Simulation summary

BaAs (C2/m); PET-OMAD-S (machine-learned potential) (remark: without LO-TO splitting); highest zone-center phonon 225 cm⁻¹
AgTeO3 (P21/m); GGA-PBEsol (remark: without LO-TO splitting); highest zone-center phonon 714 cm⁻¹
ordered GeS0.5Se0.25Te0.25 (Cm); r²SCAN (remark: doubtful: it relaxed to a cell whose proportions differ from the given one's by over 8%; without LO-TO splitting); highest zone-center phonon 274 cm⁻¹
HfGe4SiN8 (R3m); r²SCAN (remark: without LO-TO splitting); highest zone-center phonon 886 cm⁻¹
Mg2ZrO4 (Pbam); GGA-PBEsol (remark: without LO-TO splitting); highest zone-center phonon 706 cm⁻¹
ScZr2Si (I-4m2); r²SCAN (remark: without LO-TO splitting); highest zone-center phonon 259 cm⁻¹
MgLaNi2Bi2 (P-3m1); HSE (remark: without LO-TO splitting); highest zone-center phonon 230 cm⁻¹
GaSeF (C2/m); HSE06+D3(BJ) (remark: without LO-TO splitting); highest zone-center phonon 555 cm⁻¹
HfSiO4 (P-421m); GGA-PBEsol (remark: without LO-TO splitting); highest zone-center phonon 866 cm⁻¹; vs observed: HfSiO4 (I41/amd): highest zone-centre phonon = 1022 cm⁻¹ (powder, Raman spectroscopy)
C2H6Zn (P21/c), at 2 GPa; r2SCAN+D3(BJ) (remark: without LO-TO splitting); highest zone-center phonon 3135 cm⁻¹
PbCdTe2 (P3m1); r2SCAN+rVV10 (remark: without LO-TO splitting); highest zone-center phonon 168 cm⁻¹
ordered GaP0.6As0.4 (Cm), at 3 GPa; GGA-PBEsol (remark: without LO-TO splitting); highest zone-center phonon 385 cm⁻¹
ZnS (P3m1), +2% biaxial strain in the (10-10) plane; GGA-PBEsol (remark: without LO-TO splitting); highest zone-center phonon 328 cm⁻¹; vs observed: unstrained ZnS (F-43m): highest zone-centre phonon = 277 cm⁻¹ (Raman scattering at room temperature)
Sr3NF3 (Pm-3m); r²SCAN (remark: without LO-TO splitting); highest zone-center phonon 297 cm⁻¹
MgGaTlSe2Te2 (C2), +1.5% shear strain between [001] and [010]; HSE (remark: without LO-TO splitting); highest zone-center phonon 258 cm⁻¹
LuInSe2 (R3m), +0.5% biaxial strain in the (0001) plane; PET-MAD-S 1.6 (machine-learned potential) (remark: without LO-TO splitting); highest zone-center phonon 165 cm⁻¹
Sr2Au (I4/mcm); GGA-PBEsol (remark: without LO-TO splitting); highest zone-center phonon 128 cm⁻¹
B2 NiMn (Pm-3m); MACE-MPA-0 (machine-learned potential) (remark: without LO-TO splitting); highest zone-center phonon 222 cm⁻¹
CaHgI2 (R-3m), +1.5% biaxial strain in the (11-20) plane; r²SCAN (remark: without LO-TO splitting); highest zone-center phonon 210 cm⁻¹
Ir5Ni (P4/mmm), -1% biaxial strain in the (110) plane; SevenNet-0 (machine-learned potential) (remark: without LO-TO splitting); highest zone-center phonon 166 cm⁻¹
ordered In0.25Ga0.25Sc0.5N (R3m); r²SCAN (remark: without LO-TO splitting); highest zone-center phonon 694 cm⁻¹
CuAlSSe (I212121); r²SCAN (remark: without LO-TO splitting); highest zone-center phonon 418 cm⁻¹
LuTi2Ga4 (I4/mmm), +1.2% uniaxial strain along [001]; HSE (remark: without LO-TO splitting); highest zone-center phonon 291 cm⁻¹
Na2HgSiS3Se (Cm); r²SCAN (remark: without LO-TO splitting); highest zone-center phonon 539 cm⁻¹